Calculated properties

We ran DFT-HSE06 on SrLaAgSe2S (Cmcm) and found that its calculated direct gap E_g^dir is 2.71 eV and its calculated band gap with SOC is 2.28 eV. As measured, CsAuI4O12 (C2) has a band gap of 2.6 eV. When CsAuI4O12 (P-1) is calculated with DFT-HSE06, the calculated direct gap E_g^dir is 3.48 eV, the calculated band gap with SOC is 3.47 eV and the calculated direct gap E_g,dir with spin-orbit coupling included is 3.52 eV.